First-principles data

Formula, Symmetry, Case, Functional, Remark, Result, measured
C40 chromium disilicide, No. 180, under 4.5 GPa, rSCAN, -, atomic volume 11.4 Å^3/atom, CrSi2 (P6422) at ambient pressure: volume = 12.02 Å³/atom (diffraction)
MoWO6, No. 25, -, r2SCAN, doubtful, electron band mass 0.24 m_0, -